Crystal, Space group, Case, Theory, Remark, Result, experiment
AlNa3CSe, #46, -, HSE06@PBE, -, calculated band gap 1.22 eV, -
double perovskite WCuSr2O6, -, at 10 GPa, PET-OMat-S (machine-learned potential), -, volume 12.0 Å³ per atom, WCuSr2O6 (I4/m) at ambient pressure: volume 12.32 Å³/atom (diffraction)
fluorite-type NiSi2, -, uniaxial [001] strain of -1.5%, GGA-PBEsol, -, calculated band gap 0.00 eV, -
B20 MnSi, #198, -, GGA-PBEsol, -, density of states within about 0.2 eV of the Fermi level 0.683 states/eV per atom; spin polarisation near the Fermi level -36.50 %; largest spin moment on one atom 0.933 μB, "ordered moment 0.4 μB (B20, for Mn, approximate, helical ordered state)"
AlGa, #166, -, GGA-PBE, -, density of states within about 0.2 eV of the Fermi level 0.408 states/eV per atom; mean Fermi velocity 14.17 10⁵ m/s, -
Sn2Zn4SiGeN8, #1, -, GGA-PBE, -, volume 12.5 Å³ per atom, -
NiMoTi2Si4, #6, +4.5% shear deformation between [010] and [001], GGA-PBEsol, -, mean distance to the nearest neighbour 2.346 Å; shortest distance from Ti to its first shell of neighbours 2.452 Å; longest distance from Ti to its first shell of neighbours 2.794 Å, -
SiGe, #166, +3% (10-10) biaxial strain, LAK, -, "energy relative to the unstrained cell 22.73 meV/atom; mean in-plane stress, positive in tension 5.189 GPa", -
B20 CoSi, P213, "+1% biaxial strain in the (001) plane, other dimensions held", PBEsol0, -, calculated band gap 0.80 eV, -
CrZrMoN3, #156, -, HSE, not the ground state, calculated band gap 0.00 eV, -
SnZr2HfS8, #82, at 1 GPa, GGA-PBEsol, -, mean electron mass 0.50 electron masses, -
TaSi2, #191, -, GGA-PBE, doubtful: it includes the strain energy of another functional's geometry, energy relative to the Fddd structure 462.1 meV/atom, -